DFT results

Within r²SCAN, AuCu3-type LaPd$_3$ (remark: doubtful) is found to have a density of states within about 0.2 eV of the Fermi energy of 0.233 states/eV per atom.

Lu [P63/mmc] (-1% uniaxial strain along [0001]) was studied in GGA-PBE, where its density of states within about 0.2 eV of the Fermi energy equals 1.657 states/eV per atom, its Fermi-surface average of v$_F$ equals 3.136 10⁵ m/s, its E$_{strained}$ − E$_{unstrained}$ equals 0.745 meV atom⁻¹ and its uniaxial stress (tension positive) equals -0.926 GPa.

Within r²SCAN, tin triphosphide [R$\bar{3}$m] is found to have a density of states within about 0.2 eV of the Fermi energy of 0.215 states/eV per atom.

BeCu2S2 [I4/mmm] was studied in GGA-PBEsol, where its density of states within about 0.2 eV of the Fermi energy equals 0.288 states/eV per atom.

Within r²SCAN, IrPtW$_2$ [Pmm2] is found to have a density of states within about 0.2 eV of the Fermi energy of 0.449 states/eV per atom, a Fermi-surface average of v$_F$ of 5.835 10⁵ m/s, a Hill-averaged shear modulus G$_H$ of 191.6 GPa, a Hill-averaged Young's modulus of 484.2 GPa, a direction-averaged Drude plasma frequency of 5.504 eV and a direction-averaged ρλ of 10.41 10⁻¹⁶ Ω m².

Ge$_3$Ti [I4/mmm] (using the TiGa$_3$ cell parameters) was studied in GGA-PBE, where its density of states within about 0.2 eV of the Fermi energy equals 0.563 states/eV per atom and its Fermi-surface average of v$_F$ equals 4.619 10⁵ m/s.

hexagonal close-packed lanthanum (8 GPa) was studied in GGA-PBE (remark: doubtful), where its density of states within about 0.2 eV of the Fermi energy equals 1.516 states/eV per atom.

IrLaSi$_3$ [I4mm] (biaxial ε$_∥$ = +2%, (001) plane) was studied in GGA-PBEsol, where its density of states within about 0.2 eV of the Fermi energy equals 0.341 states/eV per atom, its direction-averaged Drude plasma frequency equals 3.999 eV, its intraband plasma energy for polarisation parallel to the basal plane equals 3.982 eV, its c-axis Drude plasma frequency equals 4.034 eV, its direction-averaged ρλ equals 18.27 10⁻¹⁶ Ω m² and its product of resistivity and electron mean free path in the ab plane equals 18.93 10⁻¹⁶ Ω m².

B2 cobalt aluminide [Pm$\bar{3}$m] was studied in GGA-PBEsol, where its density of states within about 0.2 eV of the Fermi energy equals 0.402 states/eV per atom, its direction-averaged Drude plasma frequency equals 4.035 eV and its direction-averaged ρλ equals 16.96 10⁻¹⁶ Ω m².

Within GGA-PBE, NbMoN [P3m1] is found to have a density of states within about 0.2 eV of the Fermi energy of 0.626 states/eV per atom and a Fermi-surface average of v$_F$ of 5.402 10⁵ m/s.

Au$_2$HfIn [Fm$\bar{3}$m] was studied in GGA-PBEsol, where its density of states within about 0.2 eV of the Fermi energy equals 0.313 states/eV per atom, its Fermi-surface average of v$_F$ equals 7.965 10⁵ m/s, its Hill-averaged shear modulus G$_H$ equals 30.41 GPa, its Hill-averaged Young's modulus equals 85.40 GPa, its second-order elastic constant C$_{11}$ equals 161.7 GPa and its second-order elastic constant C$_{12}$ equals 142.3 GPa.

Within PBEsol+SOC, L12 PbPt$_3$ is found to have a density of states within about 0.2 eV of the Fermi energy of 0.326 states/eV per atom and a Fermi-surface average of v$_F$ of 2.462 10⁵ m/s.

Within GGA-PBE, NbIr [Pmma] is found to have a density of states within about 0.2 eV of the Fermi energy of 1.007 states/eV per atom and a Fermi-surface average of v$_F$ of 4.093 10⁵ m/s.

In experiments on Y (P63/mmc), the shear modulus is 25.8 GPa (hcp), the Young's modulus is 63.6 GPa (hcp), the C11 is 77.9 GPa (295 K, measured values compiled by Hearmon) and the C12 is 29.2 GPa (hexagonal, single crystal, 298 K). hexagonal close-packed yttrium was studied in r²SCAN, where its density of states within about 0.2 eV of the Fermi energy equals 1.861 states/eV per atom, its Fermi-surface average of v$_F$ equals 2.806 10⁵ m/s, its Hill-averaged shear modulus G$_H$ equals 25.12 GPa, its Hill-averaged Young's modulus equals 62.47 GPa, its second-order elastic constant C$_{11}$ equals 77.82 GPa and its second-order elastic constant C$_{12}$ equals 28.59 GPa.

Within r²SCAN, magnesium diboride [P6/mmm] (using the YB$_2$ cell parameters) is found to have a density of states within about 0.2 eV of the Fermi energy of 0.249 states/eV per atom, a Fermi-surface average of v$_F$ of 8.065 10⁵ m/s, a direction-averaged Drude plasma frequency of 6.259 eV, an intraband plasma energy for polarisation parallel to the basal plane of 6.425 eV, a c-axis Drude plasma frequency of 5.912 eV and a direction-averaged ρλ of 11.18 10⁻¹⁶ Ω m².

InPt$_2$Sc [Fm$\bar{3}$m] was studied in vdW-DF-C09, where its density of states within about 0.2 eV of the Fermi energy equals 0.453 states/eV per atom and its Fermi-surface average of v$_F$ equals 7.542 10⁵ m/s.

Within GGA-PBE, TiRuAgGa [I-4m2] is found to have a density of states within about 0.2 eV of the Fermi energy of 0.639 states/eV per atom and a Fermi-surface average of v$_F$ of 3.597 10⁵ m/s.

NaCl-type scandium arsenide was studied in r²SCAN, where its density of states within about 0.2 eV of the Fermi energy equals 0.108 states/eV per atom, its direction-averaged Drude plasma frequency equals 2.591 eV and its direction-averaged ρλ equals 52.58 10⁻¹⁶ Ω m².

Pd [Fm-3m] (at 2 GPa) was studied in rSCAN, where its density of states within about 0.2 eV of the Fermi energy equals 1.994 states/eV per atom and its Fermi-surface average of v$_F$ equals 3.025 10⁵ m/s.

rock-salt cadmium selenide was studied in revTPSS, where its density of states within about 0.2 eV of the Fermi energy equals 0.270 states/eV per atom, its Fermi-surface average of v$_F$ equals 3.494 10⁵ m/s and its energy relative to wurtzite equals 55.72 meV atom⁻¹.

Within PBE+rVV10L, MoSiV [F$\bar{4}$3m] (using the VCoSi cell parameters) is found to have a density of states within about 0.2 eV of the Fermi energy of 0.691 states/eV per atom, a Fermi-surface average of v$_F$ of 3.526 10⁵ m/s, an electron spin polarization in an energy window around E$_F$ of 26.93 % and a maximum local spin moment of 0.965 μ_B.

Heusler ZrPd2Al [Fm-3m] was studied in GGA-PBEsol, where its density of states within about 0.2 eV of the Fermi energy equals 0.684 states/eV per atom and its Fermi-surface average of v$_F$ equals 3.961 10⁵ m/s.

Within vdW-DF, nickel disilicide [Fm$\bar{3}$m] (-0.75% [001] uniaxial strain) is found to have a density of states within about 0.2 eV of the Fermi energy of 0.313 states/eV per atom, a Fermi-surface average of v$_F$ of 7.199 10⁵ m/s, an E$_{strained}$ − E$_{unstrained}$ of 0.140 meV atom⁻¹ and a uniaxial stress (tension positive) of -0.406 GPa.

GeSiW [I4mm] was studied in AM05, where its density of states within about 0.2 eV of the Fermi energy equals 0.163 states/eV per atom and its Fermi-surface average of v$_F$ equals 5.011 10⁵ m/s.